DFT results

LDA predicts that ordered SrCl1.5I0.5 (space group P-6m2, no. 187) has a hole effective mass mh* harmonically averaged over directions of 1.823 mₑ and a highest zone-center phonon frequency of the computed cell of 277.2 1/cm.
SevenNet-0 (machine-learned potential) gives a neutral Ga_{i} center in Ga2S2Te (space group I41md, no. 109) (30-atom simulation cell, with respect to the elemental phases) a formation enthalpy of 0.35 eV.
PET-OMat-S (machine-learned potential) predicts that the (11-20) surface of CdSnTe3 (space group R3m, no. 160) (6.5-Å-thick slab) has a γ_surf of 0.18 J/m2.
rev-vdW-DF2 predicts that the (110) surface of WGeSi (space group I4mm, no. 107) (9.2-Å-thick slab) has a DOS near EF (about ±0.2 eV) of 0.569 states/eV per atom.
PBE gives the (010) surface of ordered Ge2.5Si1.5C (space group Cm, no. 8) (5.5-Å-thick slab) a DOS near EF (about ±0.2 eV) of 0.347 states/eV per atom.
PBE predicts that the (11-20) surface of GaAl2Sb3 (space group P3m1, no. 156) (8.7-Å-thick slab) has an electron affinity χ of 4.08 eV.
PBEsol predicts that the (11-20) surface of ordered ZnSe0.5Te0.5 (space group P3m1, no. 156) (8.3-Å-thick slab) has a valence band maximum below the vacuum level of 5.52 eV.
r2SCAN predicts that BaMgC2O6 (space group R-3m) has a unit-cell edge length a of 5.038 angstrom, a lattice constant c of 16.50 angstrom, a crystal density of 3.869 g/cm^3, an average nearest-neighbour interatomic distance of 1.529 angstrom and a shortest interatomic distance of 1.288 angstrom. In experiments on it, a = 5.022, c = 16.752 Å (X-ray diffraction). In experiments on BaMgC2O6 (norsethite, R32), the density is 3.837 g/cm³ (single crystal, natural).
EAM (force field) predicts that the (001) surface of Fe3Ni4 (space group C2/m) (5.8 Å film) has a γ_surf of 1.93 J/m2.
PBE gives the (001) surface of iron tetraboride (space group Pnnm, no. 58) (7.5-Å-thick slab) (remark: doubtful) a DOS near EF (about ±0.2 eV) of 0.464 states/eV per atom.
RPBE+D3 gives a freestanding sheet of indium monotelluride (space group R3m, no. 160) (1 layer thick) a cleavage energy Ecl of 0.24 J/m2.
PBE+D3(BJ) predicts that a freestanding sheet of platinum disulfide (space group P-3m1, no. 164) (layer count 4) has an electron affinity χ of 4.92 eV.
r²SCAN+rVV10 predicts that LiNa2CuSe2 (space group P-6m2, no. 187) has a calculated widest gap in the density of states around EF of 0.779 eV and a calculated electronic gap between occupied and empty levels of 0.779 eV.
HSE06+D3(BJ) predicts that the (11-20) surface of wurtzite magnesium oxide (space group P63mc, no. 186) (5.0-Å-thick slab) has a calculated lowest direct bandgap of 4.229 eV. In experiments on bulk MgO (rock-salt, Fm-3m), the band gap is 8.0 eV (approximate value).
PBEsol predicts that a neutral O vacancy (site 2 of 3) in BaSrTa2O6 (space group P4/mmm) (30-atom cell, from the pure elements) has a formation enthalpy of 6.41 eV.
r2SCAN predicts that a Si_{P} center in InGaPSb (space group P3m1, no. 156) (1 in every 9, with +2% equibiaxial strain parallel to (0001) in the ordered crystal's frame) has a DOS near EF (about ±0.4 eV) of 0.141 states/eV per atom.